Calculated properties

Within r2SCAN+rVV10, CsCaSb (space group P63/mmc) is found to have a formation energy of -0.8 eV atom⁻¹. Rb₂KAs (space group Fm3̄m, no. 225) was studied in HSE, where its calculated band-gap energy equals 0.9 eV. Within r2SCAN, from the Fermi surface, CaOs₂Si₂ (space group I4/mmm, no. 139) is found to have an average Drude plasma frequency of 3.50 eV. Within HSE, LiPb₃BiO₅ (space group Cm, no. 8) is found to have a calculated minimum vertical gap between the valence and conduction bands of 3.17 eV, a mass per unit volume of 7.47 g/cm³ and an energy above the lowest-energy combination of other phases of 120 meV per atom. Within linear response in PBEsol, CuS₂ (space group Pnnm, no. 58) is found to have an electron-phonon coupling constant λ of 0.41. As measured, CuS2 (Pa-3) has an electron–phonon coupling constant of 0.47 (by McMillan's formula, from Tc and the Debye temperature). ScAl₃C₂O₂ (space group R3̄m, no. 166) was studied in r²SCAN, where its mass per unit volume equals 3.48 g/cm³ and its energy above the lowest-energy combination of other phases equals 80 meV per atom. Ag₄SiO₄ (space group P4₂/n, no. 86) was studied in r²SCAN, where its formation energy equals -1.1 eV atom⁻¹. AlO(OH) (space group Pmn2₁, no. 31) was studied in HSE, where its formation energy equals -2.4 eV atom⁻¹. As measured, AlO(OH) (boehmite, Cmcm) has a formation enthalpy of -987.4 kJ/mol (298 K).